First-principles data

| crystal | space group | theory | result | measured |
|---|---|---|---|---|
| CuIrS2 | R-3m | r2SCAN | S NQCC (absolute value) 2.08 MHz; highest-frequency S NQR line 1.04 MHz | - |
| C2H14Mn2N2O10P2 | P1 | r2SCAN+U+rVV10 | cell volume per atom 8.5 Å3/atom | volume 8.48 Å³/atom (294 K, diffraction) |
| CsRbAg2I4 | I222 | r2SCAN+rVV10 | Rb NQCC (absolute value) 5.60 MHz; highest-frequency Rb NQR line 3.02 MHz; Ag-site V_zz -15.6 ×10²¹ V/m²; electric field gradient asymmetry η at the silver nucleus 0.01; I-site V_zz 35.0 ×10²¹ V/m²; electric field gradient asymmetry η at the iodine nucleus 0.15 | - |
| La2CuAl2 | C2/m | r2SCAN | C11 99.2 GPa; C12 31.2 GPa; C13 41.9 GPa; C22 89.6 GPa; C23 25.4 GPa; C33 78.1 GPa | - |
| gadolinium dodecaboride | Fm-3m | r2SCAN | plasma frequency 4.45 eV; root-mean-square Fermi velocity 8.63 ×10⁵ m/s; product of resistivity and mean free path 22.8 ×10⁻¹⁶ Ω m² | - |
| BaPbBr4 | P4/mmm | r2SCAN+rVV10 shifted to the HSE06 gap | n_⊥c (λ = 589 nm) 2.11; RI at 589 nm (along c) 2.09 | - |
| YMg2Pt2 | I4/mmm | r2SCAN | interband imaginary permittivity ε″ at 0.5 eV 64; interband imaginary permittivity ε″ at 0.75 eV 57; interband imaginary permittivity ε″ at 1 eV 27; interband imaginary permittivity ε″ at 1.25 eV 16; interband imaginary permittivity ε″ at 1.5 eV 12; interband imaginary permittivity ε″ at 2 eV 13 | - |
| CsKReS4 | P2_1/m | r2SCAN+rVV10 | calculated VBM–CBM gap 0.00 eV | - |
| SrCa2Al9 | R-3m | r2SCAN | lightness (L*) 85; a* (CIELAB colour) 1; b* 1; CIELAB chroma C* 2 | - |
| In4GeSb2Te | I-42m | r2SCAN+rVV10 | B/G ratio 2.12; longitudinal elastic wave velocity (v_l) 3.64 km/s; transverse sound velocity 1.96 km/s; average sound velocity 2.19 km/s; θ_Debye 202 K; κ_ph,min 0.40 W m-1 K-1 | - |
| CuGaIBr3 | P1 | r2SCAN+rVV10 shifted to the HSE06 gap | photon energy at which the direct absorption coefficient reaches 1 μm⁻¹ 3.34 eV; calculated onset–gap separation (E_onset − E_gap) 0.09 eV; photon energy at which the direct absorption coefficient reaches 10 μm⁻¹ 3.74 eV; coefficient of direct absorption for 589 nm light 0.00 per μm; ideal solar cell efficiency for a 0.5 μm thick absorber with direct absorption only 2.1 % | - |
| Cs2HoYSe4 | P2/m | r2SCAN+rVV10 | electron effective mass at 4° from the normal to the ab plane 0.57 m₀; electron mass transverse to that direction 0.44 m₀ | - |
| Sc7As2Te2 | Imm2 | r2SCAN | plasma frequency 1.42 eV; root-mean-square Fermi velocity 2.11 ×10⁵ m/s; product of resistivity and mean free path 58.7 ×10⁻¹⁶ Ω m²; smallest principal plasma frequency 1.14 eV; highest plasma frequency ω_p in any direction 1.67 eV; product of resistivity and electron mean free path along the most favourable axis 37.1 ×10⁻¹⁶ Ω m² | - |
| Sr2Rh5Cu5 | Pmmm | r2SCAN | Bader partial charge averaged over Sr sites 1.38 e; Bader partial charge averaged over Rh sites -0.50 e; Bader partial charge averaged over Cu sites -0.05 e | - |
| PdTe2Se4 | Cmmm | r2SCAN+rVV10 | reflectance at 450 nm 71 %; reflectance at 550 nm 73 %; reflectance at 633 nm 77 %; reflectance at 650 nm 77 % | - |
| SrBe2AsP | I4mm | r2SCAN shifted to the HSE06 gap | refractive index n (λ → ∞) 3.04; clamped-ion dielectric permittivity ε(∞) 9.25; real refractive index (589 nm) 3.17; optical birefringence (λ → ∞) 0.064; birefringence Δn at 589 nm 0.308; photon energy at which the direct absorption coefficient reaches 1 μm⁻¹ 1.39 eV | - |
| KSr2PuCl8 | P2/m | r2SCAN+rVV10 shifted to the HSE06 gap | refractive index n (λ → ∞) 1.60; clamped-ion dielectric permittivity ε(∞) 2.56; real refractive index (589 nm) 1.62; optical birefringence (λ → ∞) 0.031; birefringence Δn at 589 nm 0.033; Abbe coefficient 56 | - |
| Nb4NiBi2 | I4/mcm | r2SCAN | Ni NQCC (absolute value) 18.0 MHz; highest-frequency Ni NQR line 9.01 MHz; Bi-site V_zz 9.28 ×10²¹ V/m²; electric field gradient asymmetry η at the bismuth nucleus 0.06; Bi NQCC (absolute value) 94.7 MHz; highest-frequency Bi NQR line 15.8 MHz | - |
| Fr2CuScCl6 | Fm-3m | r2SCAN+rVV10 | valence-band separation E_v1 − E_v2 0.00 eV | - |
| In2ZrF6 | P-3m1 | r2SCAN + SOC | spin-orbit-induced spin splitting in the valence band 0.00 meV; linear spin-splitting coefficient for holes 0.00 eV Å; conduction-band spin splitting 0.00 meV; conduction-band spin-splitting coefficient α 0.00 eV Å | - |
| Sr2LaIn2Sb4 | C2/m | r2SCAN+rVV10 | ħω_p (intraband, unscreened) 2.21 eV; minimum principal-axis bare plasma energy ħω_p,min 1.47 eV; lowest volume plasmon energy E_p 12.78 eV; solar absorptance of an opaque sample 58 %; daylight transmission at 10 nm thickness 30 %; hyperbolic window width 0.00 eV | - |
| PuBr2F | P6_3/mmc | HSE06 | calculated lowest direct bandgap 3.25 eV | - |
| MgBr2·9H2O | C2/c | r2SCAN+rVV10 | C11 21.9 GPa; C12 10.4 GPa; C13 17.5 GPa; C22 26.0 GPa; C23 13.0 GPa; C33 44.4 GPa | - |
| Y4PTe3 | I4/mmm | r2SCAN+rVV10 | minimum yttrium–phosphorus bond distance d_min 2.70 Å; minimum yttrium–tellurium bond distance d_min 3.01 Å | - |
| La2MgIrO6 | R-3 | HSE06 | calculated lowest direct bandgap 1.39 eV | - |
| BaSrPd | Imma | r2SCAN | 5p orbital population per Ba atom (occupied states) 6.0; mean energy of the filled barium 5p states measured from the Fermi level -14.22 eV; 4d orbital population per Pd atom (occupied states) 9.7; mean energy of the filled palladium 4d states measured from the Fermi level -2.85 eV | - |
| Eu3Sb5O12 | I-43m | r2SCAN | on-site magnetic moment m_Eu 5.96 μB | - |
| FrLuPo2 | R-3m | r2SCAN+rVV10 | 5d orbital population per Lu atom (occupied states) 1.8; normalized first moment of the occupied Lu 5d projected density of states about the VBM -2.62 eV; 4f orbital population per Lu atom (occupied states) 14; normalized first moment of the occupied Lu 4f projected density of states about the VBM -5.34 eV; 6p orbital population per Po atom (occupied states) 4.8; normalized first moment of the occupied Po 6p projected density of states about the VBM -1.88 eV | - |
| Y6Rh2Bi | Immm | r2SCAN | magnetic moment per atom 0.05 μ_B/atom | - |
| Ni15AlSn4 | P4/mmm | r2SCAN | Bader partial charge averaged over Ni sites -0.29 e; Bader partial charge averaged over Al sites 1.98 e; Bader partial charge averaged over Sn sites 0.58 e | - |
| Ba3PuTi2O9 | P-3m1 | r2SCAN+U | cell volume per atom 14.1 Å3/atom | - |
| InAl2Br8 | C2/m | r2SCAN+rVV10 | electron effective mass at 3° from the normal to the bc plane 2.4 m₀; b-axis electron effective mass 12 m₀; electron effective mass at 3° from the c axis 16 m₀ | - |